Zr2ZnAl (P4/mmm)
functional: GGA-PBEsol
enthalpy of formation: -0.4 eV/atom

cubic potassium hexabromotellurate (Fm-3m), under uniaxial strain of -2% in the [001] direction
functional: DD-PBE0
calculated electronic band gap: 3.3 eV
expt.: unstrained K2TeBr6 (P21/c): optical gap = 2.17 eV (optical)

Hf3Rh2AuAl3 (P-62m)
functional: MS-B86bl
DOS near E_F (about ±0.2 eV): 0.310 states/eV per atom

Ba2Y2O4IBr (P4mm)
functional: GGA-PBEsol
remark: doubtful: two programs disagree under PBEsol
harmonic average of the effective mass of holes over crystal directions: 2.163 m₀

WRu6Al5 (Cmmm)
functional: r²SCAN
DOS near E_F (about ±0.4 eV): 0.495 states/eV per atom
Hill shear modulus: 128.9 GPa
isotropic Young's modulus in the Voigt–Reuss–Hill (VRH) scheme: 328.2 GPa
Hill-averaged Poisson ratio: 0.273
polycrystalline longitudinal sound velocity: 6.604 km s⁻¹
shear sound speed (polycrystalline): 3.693 km s⁻¹

ZnHg4S5 (P3m1)
functional: GGA-PBEsol
V/N: 24 A^3/atom

Au3In4Sn (P4mm)
functional: TPSS
remark: doubtful
DOS near E_F (about ±0.2 eV): 0.382 states/eV per atom

CsMg3ZnPAs2 (Pmm2), -0.5% biaxial strain in the (010) plane
functional: GW (G₀W₀@r²SCAN)
calculated smallest valence-to-conduction band gap at the same k-point: 1.975 eV
median energy of optical transitions: 5.039 eV

Ga2S3 (gallium sesquisulfide) (I41md), under uniaxial strain of -1% in the [001] direction
functional: GGA-PBEsol
V/N: 24 A^3/atom
expt.: unstrained Ga2S3 (Cc): volume = 21.34 Å³/atom (294 K, diffraction)

α-CF4 (C2/c), at 0.5 GPa
functional: r²SCAN+D3(BJ)
calculated smallest valence-to-conduction band gap at the same k-point: 10.64 eV

Mn6ZnSnN2 (P4/mmm), uniaxial strain ∥ [100]: +3%, transverse dimensions constant
functional: r²SCAN
average nearest-neighbor distance: 2.185 Å
shortest N nearest-neighbour distance: 1.989 Å
first-shell N bond distance (max.): 2.074 Å

RhFeBi2O8 (Cmmm)
functional: r²SCAN
enthalpy of formation: -1.1 eV/atom